Calculated properties

| Formula | Space group | measured | Theory | Result |
|---|---|---|---|---|
| In5Bi | C2/m | - | DFT (r2SCAN) | real part of the relative permittivity at 633 nm -32; absorptive part ε2 of the complex permittivity for 633 nm light 27 |
| Sr2PtZrO6 | Fm-3m | - | DFT (r2SCAN) | bulk-to-shear modulus ratio 1.98; longitudinal sound velocity vL 6.56 km s⁻¹; speed of sound (transverse waves) 3.61 km s⁻¹; average acoustic velocity 4.02 km s⁻¹; θD 507 K; κph,min 1.4 W/mK |
| AgCuIn2Te4 | I-4 | - | r2SCAN+rVV10 shifted to the HSE06 gap | calculated offset of the absorption onset above the band gap 0.02 eV; E_onset (direct absorption, α = 10/μm) 1.95 eV; direct contribution to the absorption coefficient at 589 nm 15 per μm; ideal solar cell efficiency η (thickness L = 0.5 μm, direct absorption) 29.8 % |
| PdCu4Ga | P-3m1 | - | DFT (r2SCAN) | interband ε2 at 0.5 eV 69; interband ε2 at 0.75 eV 32; interband ε2 at 1 eV 21; interband ε2 at 1.25 eV 13; interband ε2 at 1.5 eV 7.1; interband ε2 at 2 eV 7.6 |
| Sr2Pd3Zn4Ga | P-4m2 | - | DFT (r2SCAN) | heat of formation -0.52 eV/atom |
| TaNi2S3 | P21/m | - | r2SCAN+rVV10 | bulk modulus 50 GPa |
| Ti3Pd4Al2 | C2/m | - | DFT (r2SCAN) | Al-site Vzz -1.35 ×10²¹ V/m²; ηQ(Al) 0.01; magnitude of the Al quadrupole coupling constant 4.79 MHz; highest NQR transition frequency for Al 1.44 MHz |
| MnRhAs2 | P-3m1 | - | DFT (r2SCAN) | R(450 nm) 49 %; R(550 nm) 52 %; R(633 nm) 50 %; R(650 nm) 52 % |
| LaAu4As | F-43m | - | DFT (r2SCAN) | La 5d PDOS per atom integrated over occupied states 2.0; normalized first moment of the occupied La 5d projected density of states about EF -3.86 eV; La 4f PDOS per atom integrated over occupied states 0.2; normalized first moment of the occupied La 4f projected density of states about EF -2.65 eV; Au 5d PDOS per atom integrated over occupied states 9.7; normalized first moment of the occupied Au 5d projected density of states about EF -4.82 eV |
| LaSc5Ru6 | Immm | - | DFT (r2SCAN) | real part of the relative permittivity at 633 nm 1.9; absorptive part ε2 of the complex permittivity for 633 nm light 15 |
| Na3VOS3 | Pnma | volume 21.05 Å³/atom (diffraction) | DFT (r2SCAN) | cell volume per atom 21.0 Å³ per atom |
| Sr2CuAu4Si3 | P-4m2 | - | DFT (r2SCAN) | interband ε2 at 0.5 eV 65; interband ε2 at 0.75 eV 32; interband ε2 at 1 eV 18; interband ε2 at 1.25 eV 14; interband ε2 at 1.5 eV 16; interband ε2 at 2 eV 15 |
| Ca4PdSn8 | Pmm2 | - | DFT (r2SCAN) | L* (CIELAB colour) 83; redness (a*) 2; b* 9; CIELAB chroma 9 |
| hexagonal Y2Fe17 | P63/mmc | - | DFT (r2SCAN) | mean atoms-in-molecules (AIM) charge on Y 1.66 e; mean atoms-in-molecules (AIM) charge on Fe -0.20 e |
| RbYCdCl6 | P-31c | - | r2SCAN+rVV10 | me* 1.10 mₑ |
| Cu2CdSiTe2S2 | C2 | - | DFT (r2SCAN) | bulk modulus 65 GPa |
| Cs2U3PuO12 | R-3m | - | DFT (r2SCAN) | in-plane (ab) electron effective mass 14 mₑ |
| Ba2CaPuO6 | C2/m | - | DFT (r2SCAN) | conduction-band effective mass along b 13 mₑ; effective mass of electrons at an angle of 19° to the normal of the ab plane 29 mₑ |
| Rb3NaTh2S6 | C2/m | - | r2SCAN + spin-orbit coupling | VB spin splitting 0.00 meV; valence-band spin-splitting coefficient α 0.00 eV Å; spin-splitting energy ΔE (CB) 0.00 meV; conduction-band spin-splitting constant α 0.00 eV Å |
| CuFe5O8 | F-43m | - | r2SCAN+U | mean atoms-in-molecules (AIM) charge on Cu 0.94 e; mean atoms-in-molecules (AIM) charge on Fe 1.86 e; mean atoms-in-molecules (AIM) charge on O -1.28 e |
| MgCo3P8O24 | C2 | - | r2SCAN+U | C44 66.6 GPa; C55 41.8 GPa; C66 43.7 GPa; C15 3.4 GPa; C25 -4.9 GPa; C35 0.9 GPa |
| ScCuBi2 | P4/nmm | - | DFT (r2SCAN) | spectral width of the hyperbolic regime 0.00 eV; avg. Im ε_inter for λ from 800 to 2500 nm 35 |
| Rb5LaMo4O16 | P2/m | - | DFT (r2SCAN) | me* 8.50 mₑ |
| potassium dimesoperiodate (K4I2O9) | P63/mmc | - | DFT (r2SCAN) | conduction-band density-of-states effective mass 0.73 mₑ; CB effective density of states at room temperature 1.6e+19 cm^-3; energy offset of the second conduction band from the first 0.21 eV; effective hole mass 6.9 mₑ; density-of-states mass md* for holes 6.0 mₑ; hole effective density of states (Nv) at room temperature 3.7e+20 cm^-3 |
| La2Cu3AuAl4 | P-4m2 | - | DFT (r2SCAN) | average volume of lanthanum atoms by Bader partitioning 22.2 Å3; average volume of copper atoms by Bader partitioning 23.1 Å3; average volume of gold atoms by Bader partitioning 29.3 Å3; average volume of aluminum atoms by Bader partitioning 12.3 Å3 |
| AgCoPO4 | I-4 | - | r2SCAN+U | dNN(P–O) 1.54 Å; dNN(Co–O) 1.97 Å; dNN(Ag–O) 2.38 Å |
| plutonium tetrabromide (PuBr4) | C2/m | - | r2SCAN+rVV10 | average volume of plutonium atoms by Bader partitioning 19.1 Å3; average volume of bromine atoms by Bader partitioning 36.3 Å3 |
| Mn3Co | P4/mmm | - | DFT (r2SCAN) | heat of formation -0.17 eV/atom |
| AgAu5Zn6 | Immm | - | DFT (r2SCAN) | ωp 8.35 eV; √⟨v_F²⟩ 13.4 ×10⁵ m/s; electrical resistivity times electron MFP 9.75 ×10⁻¹⁶ Ω m²; minimum plasma frequency 8.12 eV; maximum plasma energy ħω_p 8.52 eV; ρ × λ (best axis) 9.46 ×10⁻¹⁶ Ω m² |
| RuIn4 | Im-3m | - | DFT (r2SCAN) | calculated Eg 0.00 eV |
| Y2IrPt3Si4 | P-4m2 | - | DFT (r2SCAN) | bulk modulus 178 GPa |
| Mg5Au6In | Immm | - | DFT (r2SCAN) | volume-normalized absorption cross section of a small nanosphere in water (400–700 nm) 7.8 μm²/μm³; volume-normalized absorption cross section of a small nanosphere in water (700–1350 nm) 2.2 μm²/μm³ |